NbRu4MoC6 (P-6m2) | GGA-PBE | density of states within about 0.4 eV of the Fermi energy 0.523 states/eV per atom
ordered In0.5Ga2.5P2 (R3m) | SevenNet-0 (machine-learned potential) | bulk elastic modulus 56 GPa
ZrPtSe4 (P-3m1), (0001) plane strained biaxially by +0.8% | PBE+D3(BJ) | density of states within about 0.2 eV of the Fermi energy 0.175 states/eV per atom | elastic strain energy 1.329 meV per atom | mean biaxial stress (tension positive) 1.227 GPa
BaFCl (P4/nmm), with the lattice vectors of PbFCl | PW91 | computed lowest direct bandgap 5.086 eV
ZrGe2Si3N8 (C2) | GGA-PBEsol | lowest ω_opt(Γ) (< 0 if imaginary) 114.7 cm-1 | relative permittivity ε_r (electronic contribution, averaged over directions) 5.994 | orientationally averaged refractive index in the long-wavelength limit 2.448
Zr3Sn3N8 (R3) | TASK (remark: doubtful) | directionally averaged hole effective mass (harmonic mean) 2.369 mₑ
PbSe (lead selenide), free-standing 2D crystal, in-plane uniaxial ε = -0.5%, ⊥ shortest lattice translation | LDA | IP 4.58 eV
Ba2ZrTiO6 (P4/mmm), -1.5% biaxial strain in the (110) plane | rigid-ion Morse (force field) | atomic volume 13.5 Å3/atom
In2BP2As (I-4m2) | GGA-PBEsol | lowest ω_opt(Γ) (< 0 if imaginary) 41.33 cm-1
MgSn3O4 (Cm), +1.2% uniaxial strain along [001] | PBE0@PBE | computed lowest direct bandgap 2.720 eV
V3Mn3Sn2 (Pm), ε_[010] = -2%, uniaxial | GGA-PBEsol | length of lattice vector a 5.323 Å | b lattice parameter 4.177 Å | c 5.441 Å | crystallographic density D_x 8.282 g/cc | mean nearest-neighbour (NN) spacing 2.421 Å | smallest first-neighbour distance of vanadium 2.257 Å
NaLaZr2O6 (Imm2) | r2SCAN+D3(BJ)-ATM | relative energy E_rel (reference: Amm2 structure) -27.71 meV per atom
W2Mo2GeSi7 (P4mm) | PET-OMat-S (machine-learned potential) | C44 160.9 GPa | Poisson's ratio (Voigt–Reuss–Hill average) 0.195 | longitudinal wave speed c_L in a polycrystal 7.011 km s⁻¹ | aggregate shear-wave velocity V_S 4.316 km s⁻¹ | elastic-constant Debye temperature T_D 590.6 K
PtS (platinum(II) sulfide), free-standing 2D crystal | rev-vdW-DF2 | workfunction 5.29 eV
TaNbSe8 (P422), +2.4% biaxial strain in the (001) plane | GGA-PBE | atomic volume 24.3 Å3/atom
Fe2Co2PdNi3 (Pmm2) | r2SCAN+rVV10 | net magnetization 1.50 Bohr magnetons per atom
SiGe (P63mc), -3% biaxial strain in the (11-20) plane | Tersoff (force field) (remark: without LO-TO splitting) | top zone-centre optical mode 542 cm-1; vs experiment: Si0.5Ge0.5 (diamond-type random alloy, Fd-3m): highest zone-centre phonon = 490 cm⁻¹ (film, 300 K, Raman scattering)
SnPtS4 (C2/m), (001) plane strained biaxially by +1.5% | GLLB-SC | directionally averaged hole effective mass (harmonic mean) 0.687 mₑ
NaS (sodium disulfide) (P63/mmc) | HSEsol | computed E_gap 0.00 eV
Cu3In3N2Bi2 (P4mm) | PET-OMat-S (machine-learned potential) | formation energy from the elements 0.42 eV atom⁻¹
VSSe (P3m1) | PBE+D3(BJ) | spin polarization near the Fermi level 0.34 %
ZrSSe (P3m1) | rev-vdW-DF2 (remark: without LO-TO splitting) | top zone-centre optical mode 305 cm-1
EuHfO2S (P4/mmm) | MACE-MPA-0 (machine-learned potential) (remark: without LO-TO splitting) | top zone-centre optical mode 486 cm-1
Ir2Ni2SiGe3 (Pm), at 8 GPa | GGA-PBEsol | longest center-to-vertex distance in the Ge coordination polyhedron 2.763 Å | change in cell volume -3.997 %
MoReS4, sheet, +1.6% biaxial strain in its plane | PET-OMAD-S (machine-learned potential) (remark: without LO-TO splitting) | top zone-centre optical mode 405 cm-1
Al4Te2SeS (Pm), -0.5% biaxial strain in the (100) plane | LDA (remark: doubtful) | electron effective mass 0.59 mₑ
Sn3Ge4Te7 (C2/m), +1.5% biaxial strain in the (010) plane | GGA-PBE (remark: doubtful: so small a gap may close between the k-points) | computed E_gap 0.09 eV
brookite titanium dioxide, ε_[010] = -1.5%, uniaxial | GFN1-xTB (tight binding) | atomic volume 9.6 Å3/atom; vs experiment: unstrained TiO2 (Pbca): volume = 10.72 Å³/atom (diffraction)
MgCdZn4O6 (Cm) | r²SCAN | atomic volume 12.5 Å3/atom
NiSe (nickel selenide) (P42/mmc), uniaxial strain ∥ [001]: +3%, transverse dimensions constant | r²SCAN (remark: doubtful: the average over energy may be far from the value at the Fermi level itself, and can even change the other way) | density of states within about 0.2 eV of the Fermi energy 0.622 states/eV per atom
Co3Ni2Si10 (I4/mmm) | r²SCAN | density of states within about 0.4 eV of the Fermi energy 0.201 states/eV per atom
TiReS2Se2, free-standing 2D crystal | PBEsol+SOC (remark: doubtful) | workfunction 5.73 eV